[r²SCAN] T′-lanthanum copper oxide (space group I4/mmm), -1.5% biaxial strain in the (100) plane: computed band gap = 0.00 eV
[WC] ZrBa2Li2S5 (space group C2/m), +0.5% biaxial strain in the (001) plane: energy relative to the unstrained cell = 0.345 meV/atom, mean in-plane stress, positive in tension = 0.490 GPa
[B3LYP] ordered HfS0.5Se1.5 (space group P-1): computed smallest direct gap = 1.617 eV [lab value: HfS0.5Se1.5 (alloy, P-3m1): band gap = 1.35 eV (300 K, optical absorption edge)]
[r²SCAN] Sn2GeSi5 (space group Cmm2): volume = 23.7 Å³/atom
[r2SCAN+D4] Cd5ZnMgO7 (space group Cm): hole mass (harmonic mean over directions) = 0.377 m_e
[PBEsol] Sc2In2AlN5 (space group R3m) (remark: doubtful): hole mass (harmonic mean over directions) = 0.554 m_e
[r²SCAN] Ga3PAsSb (space group Imm2): hole mass (harmonic mean over directions) = 0.119 m_e
[AM05] Li2CaAs2 (space group P-3m1): computed band gap = 0.00 eV
[HSE06] cobaltous sulfide (space group P63/mmc), on the lattice of TaS: density of states within about 0.2 eV of the Fermi level = 0.334 states/eV per atom, spin polarisation near the Fermi level = 100 %, largest spin moment on one atom = 1.441 μB
[PBEsol+D3(BJ)] AlLiRb2H6 (space group P-3m1): hole mass (harmonic mean over directions) = 0.480 m_e
[optB88-vdW] ordered Zr2In0.5Ga0.5 (space group C2/m): density of states within about 0.2 eV of the Fermi level = 0.773 states/eV per atom
[PBEsol] rubidium bisulfide (space group P21/m): lowest optical phonon at the zone centre (negative if imaginary) = 29.82 cm⁻¹, mean electronic relative permittivity = 2.915, long-wavelength refractive index (mean over directions) = 1.707